| crystal | symmetry | case | method | remark | computed band gap [eV] | observed |
|---|---|---|---|---|---|---|
| InGaAl₂Sb₄ | P222 | - | HSE | - | 0.00 | - |
| WPtRhCo | Pma2 | 2 + 2 superlattice | r²SCAN | - | 0.00 | - |
| Sc₃TiNi₂ | P4/mmm | - | AM05 | - | 0.00 | - |
| HfZrGe₂ | P2₁/m | 4/4 superlattice | HSE | - | 0.00 | - |
| GeBr2 | P-3m1 | - | r2SCAN50 | - | 5.17 | - |
| Cs₂CAs₂ | C2/m | - | DFT-LDA | - | 1.37 | - |
| PbZnSeTe | - | 2D sheet | HISS | - | 2.15 | - |
| Nb₃Co | Pm3̄n | - | HSE | - | 0.00 | - |
| Mn₂SSe₂ | - | 2D sheet, 2L, parallel orientation, Se eclipsing Se | HSE | - | 0.00 | - |
| MnCoSi | Pnma | - | HSE | - | 0.00 | - |
| RhZn₂Ga | P2₁/m | - | OFR2 | - | 0.00 | - |
| In₂O₃ | P3̄m1 | - | TASK | - | 2.06 | In2O3 (bixbyite, Ia-3): band gap 2.9 eV |
| CoIn₂ | P4/mmm | - | DFT-LDA | - | 0.00 | - |
| Heusler MnCo2Si | Fm-3m | - | mBEEF | - | 0.00 | band gap 0 eV (full-Heusler, metallic, no gap) |
| MnCuCo4Sn2 | P4/mmm | 1 + 1 superlattice | HSE03 | doubtful: it relaxed to a cell whose proportions differ from the given one's by over 8% | 0.00 | - |
| BaSrO₈ | P2/m | 2/2 superlattice | GGA-PBEsol | - | 0.00 | - |
| LaPt₄ | I4/mmm | - | optPBE-vdW | - | 0.00 | - |
| Sc₂GeTe | R3̄m | - | SCAN | - | 0.00 | - |
| Y2Si3Ge3 | Amm2 | 1 + 1 superlattice | AM05 | - | 0.00 | - |
| Mg₂Ag₃Hg | P3̄m1 | - | GGA-PBEsol | - | 0.00 | - |
| Y2FeAu | P4/mmm | - | GGA-PBEsol | - | 0.00 | - |
| SnAt₂ | - | 2D sheet, 2L, parallel orientation, At eclipsing At | rVV10 | - | 1.28 | - |
| A15 Mo₃Ir | - | - | PBEsol+DMFT | - | 0.00 | band gap 0 eV (a metal, no gap) |
| VRh | P4/mmm | - | HSE | - | 0.00 | - |
| Zn₄SSeTe₂ | I4̄ | - | HSE | - | 2.27 | - |
| Ba2Sr2AgAuO4F2 | Cm | 2 + 2 superlattice | r²SCAN | - | 2.76 | - |
| IrPtAl2 | Fm-3m | 1 + 1 superlattice | LDA+SOC | - | 0.00 | - |
| Eu₂HFCl₂ | P2₁/m | 2/2 superlattice | HSE | - | 2.54 | - |
| RbTlK₂Cd₂O₄ | P4mm | 2/2 superlattice | SCAN+rVV10 | - | 0.66 | - |
| YTaS₄ | P2/m | - | rVV10 | - | 0.17 | - |
| LaYMgGa | P4mm | - | WC | - | 0.00 | - |
| Mg₂Zn₂Cd₂S₄TeSe | Cm | 1/1 superlattice | LAK | - | 1.57 | - |